## K2VF6 in #63
PBE+U results
average volume per atom: 15.5 Å³ per atom

## copper chromium disulfide in #166, -1% uniaxial strain along [0001]
PBEsol results
average volume per atom: 17.6 Å³ per atom
expt.: unstrained CuCrS2 (R3m): volume 16.35 Å³/atom (diffraction)

## La2NiTiS6 in #225
r²SCAN results
average volume per atom: 19.9 Å³ per atom

## GeZr4O10 in #139, at 16 GPa
PET-OMAD-S (machine-learned potential) results
average volume per atom: 9.9 Å³ per atom

## Ni2AuAlSb2 in R3m
MACE-MPA-0 (machine-learned potential) results
average volume per atom: 18.3 Å³ per atom

## CsGeBrCl2 in P4/mmm
PBE results
average volume per atom: 32.0 Å³ per atom

## alpha-GeTe in R3m
PET-OMat-S (machine-learned potential) results
average volume per atom: 28.3 Å³ per atom
expt.: GeTe (Fm-3m): volume 27.27 Å³/atom (diffraction)

## Ga3BAs4 in #160
SevenNet-l3i5 (machine-learned potential) results
average volume per atom: 21.2 Å³ per atom

## TaWMo3Cu in #160
MACE-MPA-0 (machine-learned potential) results
average volume per atom: 15.8 Å³ per atom

## lithium zinc phosphide in #216, -1% biaxial strain in the (001) plane
PBE results
average volume per atom: 15.5 Å³ per atom
expt.: unstrained LiZnP (F-43m): volume 16.08 Å³/atom (diffraction)

## Ti3PtSi4 in #6
PBEsol results
average volume per atom: 14.5 Å³ per atom

## Cs2AuAsBr6 in #225
PBE results
average volume per atom: 33.9 Å³ per atom

## ZrSiO4 in Fmmm
PBEsol results
average volume per atom: 23.9 Å³ per atom
expt.: ZrSiO4 (I41/amd): volume 10.97 Å³/atom (diffraction)

## Li4Cd2SnGeS8 in #6, at 0.5 GPa
PET-MAD-S 1.6 (machine-learned potential) results
average volume per atom: 21.8 Å³ per atom

## WMoN2 in P-3m1
MACE-MPA-0 (machine-learned potential) results
average volume per atom: 10.0 Å³ per atom

## In2GaAlAs3P in #8, -1.2% biaxial strain in the (001) plane
PBEsol results
average volume per atom: 24.3 Å³ per atom

## CdZnTe2 in #156, -1.6% biaxial strain in the (0001) plane
bond-order (force field) results
average volume per atom: 30.1 Å³ per atom

## CdHgTe2 in #156
Stillinger-Weber (force field) results
average volume per atom: 33.8 Å³ per atom

## cobalt pentlandite (Co9S8), -2% biaxial strain in the (001) plane
r²SCAN results
average volume per atom: 13.2 Å³ per atom
expt.: unstrained Co9S8 (Fm-3m): volume 14.39 Å³/atom (diffraction)

## RuCoSi4 in #123, at 16 GPa
PBEsol results
average volume per atom: 12.7 Å³ per atom

## Mg4PbSiO8 in F-43m
MACE-MPA-0 (machine-learned potential) results
average volume per atom: 11.1 Å³ per atom

## CsCl-type iron monoaluminide, -1% uniaxial strain along [001]
PBE results
average volume per atom: 11.9 Å³ per atom
expt.: unstrained FeAl (Pm-3m): volume 12.32 Å³/atom (diffraction)

## Ba10InAl10Bi in #25, +2.4% biaxial strain in the (001) plane
SevenNet-l3i5 (machine-learned potential) results
average volume per atom: 33.9 Å³ per atom

## Yb2SnTiO6 in #123
PBEsol results
average volume per atom: 11.8 Å³ per atom

## CdNiTe2 in Cm
PBEsol results
average volume per atom: 27.3 Å³ per atom

## Cd2MnS2Se in #156
PBE results
remark: not the ground state
average volume per atom: 25.9 Å³ per atom

## NbSi7C8 in P3m1
GFN1-xTB (tight binding) results
average volume per atom: 11.6 Å³ per atom

## La2Y2Ni3O10 in #139
PBE+U results
average volume per atom: 11.8 Å³ per atom

## TeMoS6 in #123, at 4 GPa
PBEsol results
average volume per atom: 26.8 Å³ per atom

## Cd2CrGe2 in Imm2
PBEsol results
remark: doubtful
average volume per atom: 20.6 Å³ per atom

## BST50 in #225, -1% uniaxial strain along [110]
PET-OMAD-S (machine-learned potential) results
average volume per atom: 12.1 Å³ per atom

## CdPb in #187
PBE+D3(BJ)+SOC results
average volume per atom: 26.7 Å³ per atom